Simulation summary

PbSrRu2O6 [Fm-3m, #225], at 1.5 GPa
functional: PBEsol
remark: doubtful: the k-mesh, or the interpolation on it, may be too coarse
net magnetic moment μ: 0.34 μB per atom

B2PN [P-4m2, #115]
functional: PBEsol
remark: doubtful: the gap is so narrow that the bands may be inverted
directional harmonic mean hole mass ⟨1/mh*⟩⁻¹: 0.242 m0

Ru3PtNiSi5 [P4mm]
functional: r2SCAN
mean density of states in a window of roughly ±0.2 eV centred on EF: 0.232 states/eV per atom

Ni9Pt2Pd [P4/mmm, #123]
functional: PBE
crystal density: 11.66 g/cm^3
average nearest-neighbor distance: 2.579 Å
a-axis length: 3.651 Å
unit cell dimension c: 10.95 Å
average distance from the Ni site to its 12 nearest neighbors: 2.582 Å

Ge3C [P-3m1]
functional: PW91
remark: doubtful: it includes the strain energy of another functional's geometry
E_f: 0.59 eV per atom

ferroelectric orthorhombic ZrO2, -3.6% isotropic strain within the (100) plane
functional: PET-OMat-S (machine-learned potential)
average volume per atom: 11.0 Å^3/atom
experiment: unstrained ZrO2 (Pca21): volume = 11.28 Å³/atom (diffraction)

ordered W0.5Mo0.5Se3 [P4/mmm, #123], at 4 GPa
functional: PBEsol
average volume per atom: 27.9 Å^3/atom

ordered CdSe0.25Te0.75 [Pmm2, #25]
functional: PBE
average volume per atom: 34.5 Å^3/atom

SnS2, 2D form, +0.75% equibiaxial in-plane strain
functional: PBE+D3(BJ)
calculated minimum direct band gap: 1.836 eV

La4ZrSi2O12 [R-3, #148], -2.4% biaxial strain in (0001), no Poisson relaxation
functional: PBEsol
calculated band gap: 3.80 eV

PbCrO3 [Pm-3m, #221]
functional: PBEsol+U
remark: not the ground state
average volume per atom: 11.4 Å^3/atom

BaFe4O6 [C2/m, #12]
functional: PBE+U
highest spin magnetic moment among all atomic sites: 4.110 μ_B

ordered In0.5Al0.5P [Pmc2_1, #26]
functional: PET-OMAD-S+D3(BJ) (machine-learned potential)
average volume per atom: 22.2 Å^3/atom

SnGeSi2O8 [P1], -0.75% uniaxial strain along [001]
functional: PBE
electron effective mass m*: 0.73 m0

ZnCdGaAl3O8 [R3m, #160]
functional: r2SCAN
remark: without LO-TO splitting
maximum zone-center phonon frequency (no LO-TO splitting): 820 1/cm

CrS2 [Fd-3m], started as Fd-3m
functional: LDA
net magnetic moment μ: 0.67 μB per atom

CdZn2O3 [I-4m2, #119], -0.75% isotropic strain within the (001) plane
functional: PET-MAD-S 1.6+D3(BJ) (machine-learned potential)
wavenumber of the lowest-lying optical phonon at the Brillouin zone centre (negative if imaginary): 76.22 1/cm

cristobalite-like GeSe2 [I-42d, #122], -2.4% uniaxial strain parallel to [100]
functional: PBE
directional harmonic mean hole mass ⟨1/mh*⟩⁻¹: 0.457 m0
total energy per atom referenced to zero strain: 1.266 meV atom⁻¹
uniaxial stress σ (positive in tension): -0.436 GPa

Nb2CS MAX phase
functional: optB86b-vdW
mean density of states in a window of roughly ±0.2 eV centred on EF: 0.416 states/eV per atom

CdCoAsCl [R3m, #160], at 1 GPa
functional: PBEsol
mean density of states in a window of roughly ±0.2 eV centred on EF: 0.464 states/eV per atom
Fermi-surface average of vF: 2.585 10⁵ m/s

Mg4Ir10CoNiB4 [P4/m, #83], -2.4% isotropic strain within the (001) plane
functional: MACE-MPA-0 (machine-learned potential)
total energy per atom referenced to zero strain: 16.20 meV atom⁻¹
direction-averaged in-plane stress σip (positive for tension): -8.450 GPa

zincblende AlAs, uniaxial strain ∥ [111]: -3%, transverse dimensions constant
functional: MACE-MPA-0 (machine-learned potential)
total energy per atom referenced to zero strain: 10.14 meV atom⁻¹
uniaxial stress σ (positive in tension): -4.669 GPa

ordered Ta0.5Nb0.5P [Imm2, #44], -0.5% uniaxial strain parallel to [010]
functional: MACE-MPA-0 (machine-learned potential)
wavenumber of the lowest-lying optical phonon at the Brillouin zone centre (negative if imaginary): 122.3 1/cm

InAgO [C2/m, #12]
functional: PBEsol
average distance from the Ag site to its 2 nearest neighbors: 2.200 Å

Zr3Ge2O10 [I4/mmm, #139], at 1.5 GPa
functional: PBE
average volume per atom: 10.5 Å^3/atom

Ba3HfSn2O9 [P4/mmm, #123]
functional: LDA
electron effective mass m*: 0.23 m0

Ru [Fm-3m, #225]
functional: optB86b-vdW
elastic stiffness c44: 250.2 GPa
VRH Poisson's ratio: 0.258
longitudinal acoustic velocity (polycrystalline average): 6.846 km/s
polycrystalline transverse sound velocity: 3.911 km/s
elastic Debye temperature θD: 542.6 K
experiment: Ru (P63/mmc): longitudinal speed of sound = 6.75 km/s (single crystal), Debye temperature = 600 K (0 K); Ru (hcp, P63/mmc): Poisson's ratio = 0.25, transverse speed of sound = 3740 m/s

KLiTa2O6 [Pmm2, #25]
functional: PBE
remark: doubtful: it includes the strain energy of another functional's geometry
E_f: -2.66 eV per atom

KIr4O8 [I4/m], -3% biaxial strain in the (001) plane
functional: PBE
average volume per atom: 12.0 Å^3/atom
experiment: unstrained KIr4O8 (I4/m): volume = 12.23 Å³/atom (110 K, diffraction)

Al3PN2 [Cmc2_1, #36]
functional: SCAN
electron effective mass m*: 0.39 m0

ZrW2 [Fd-3m, #227], -2.4% isotropic strain within the (001) plane
functional: MACE-MPA-0 (machine-learned potential)
average volume per atom: 18.4 Å^3/atom
experiment: unstrained ZrW2 (Fd-3m): volume = 18.36 Å³/atom (diffraction)

In2AsP [P-4m2], -1.2% biaxial strain in the (001) plane
functional: PBEsol
average volume per atom: 26.4 Å^3/atom